| crystal | symmetry | theory | result | experiment |
|---|---|---|---|---|
| tetragonal BiOI | - | r2SCAN+rVV10, corrected for spin-orbit coupling | E$_{form}$ -0.94 eV atom⁻¹ | - |
| InBa$_{2}$SbSe$_{5}$ | #36 | DFT (r2SCAN) | cell volume per atom 30.6 A^3/atom | volume 29.56 Å³/atom (153 K, diffraction) |